At the r²SCAN level, rocksalt TaC (-1.6% biaxial strain in the (001) plane) shows an average volume per atom of 10.8 Å³ per atom. Measurements on unstrained TaC (Fm-3m) find a volume of 11.04 Å³/atom (diffraction).
According to PET-OMAD-S (machine-learned potential), tetragonal CaCdO<sub>2</sub> [P4/mmm, No. 123] has a K<sub>0</sub> of 123 GPa.
According to GFN1-xTB (tight binding), orthorhombic TiS<sub>2</sub> [Pbcn, No. 60] has an average volume per atom of 17.6 Å³ per atom. Experiment gives TiS2 (C2/m) a volume of 39.12 Å³/atom (diffraction).
At the GGA-PBEsol level, chlorargyrite (AgCl) shows a Poisson's ratio (Hill) of 0.435, an aggregate compressional wave velocity V<sub>P</sub> of 3.386 km/s, a speed of sound (shear waves, polycrystal) of 1.151 km/s and a Debye temperature (elastic) of 143.2 K. As measured, AgCl (Fm-3m) has a Poisson's ratio of 0.41 (cerargyrite), a longitudinal speed of sound of 3.132 km/s (rock salt, 293 K, Hill average of single-crystal constants, ultrasonic pulse), a transverse speed of sound of 1.194 km/s (rock salt, 295 K, Hill average of single-crystal elastic constants, ultrasonic pulse) and a Debye temperature of 183 K.
According to GGA-PBEsol, BeZnSe2 [R3m] (+1.5% biaxial strain in the (0001) plane) has an average volume per atom of 20.1 Å³ per atom.
At the GGA-PBEsol level, anatase TiO<sub>2</sub> shows a K<sub>0</sub> of 190 GPa. Experimentally, TiO2 (I41/amd) has a bulk modulus of 179 GPa (anatase, isothermal, high-pressure compression).
According to SevenNet-l3i5 (machine-learned potential), fcc Cu (+2.25% biaxial strain in the (001) plane) has an elastic strain energy of 3.225 meV per atom and an average in-plane stress (tensile positive) of 1.785 GPa.
At the GGA-PBEsol level, L12 Zr<sub>3</sub>Al (at 8 GPa) (remark: doubtful) shows a room-temperature resistivity of 26.9 μΩ cm. In the lab, Zr3Al (Pm-3m) at ambient pressure shows a resistivity of 93 μΩ cm (293 K).
At the GW (G0W0@PBEsol) level, rhombohedral KLaS<sub>2</sub> [R-3m, No. 166] shows a calculated E<sub>g</sub> of 4.02 eV. As measured, KLaS2 (R-3m) has a band gap of 3.82 eV (doped, band edge in photoluminescence excitation).
According to GGA-PBEsol, tetragonal CsO<sub>2</sub> has an electronic DOS in a window of about ±0.2 eV centered on the Fermi energy of 2.086 states/eV per atom, a mean Fermi speed of 0.992 10⁵ m/s, an isotropically averaged Drude plasma energy of 1.885 eV, an unscreened plasma energy in the basal plane of 1.450 eV, a free-carrier plasma energy in the c direction of 2.541 eV and a directionally averaged resistivity–mean free path product of 14.19 10⁻¹⁶ Ω m².
According to r²SCAN, ZrWN [P3m1] has a room-temperature resistivity of 24.3 μΩ cm.
According to GGA-PBEsol, chalcopyrite AgGaTe<sub>2</sub> (remark: doubtful: the gap is so narrow that the bands may be inverted) has a m<sub>h</sub>* (harmonic average over directions) of 0.074 m_0.
At the GGA-PBEsol level, trigonal TiW<sub>3</sub>Al<sub>2</sub>C<sub>2</sub> [P3m1, No. 156] (remark: without LO-TO splitting) shows a highest-frequency Γ mode without LO–TO splitting of 711 cm^-1.
At the r²SCAN level, B2 MgAg shows an average volume per atom of 18.0 Å³ per atom. As measured, it has a volume of 17.64 Å³/atom (diffraction).
According to GGA-PBEsol, MgZnSe2 [P3m1] has an elastic stiffness c13 of 36.75 GPa, an elastic stiffness c33 of 96.24 GPa, an elastic stiffness c44 of 15.40 GPa, a Poisson's ratio (Hill) of 0.343, an aggregate compressional wave velocity V<sub>P</sub> of 4.361 km/s and a speed of sound (shear waves, polycrystal) of 2.130 km/s.
According to GGA-PBEsol, trigonal TiSi<sub>2</sub>C<sub>3</sub> [P3m1, No. 156] (-0.75% biaxial strain in the (0001) plane) has an average volume per atom of 11.1 Å³ per atom.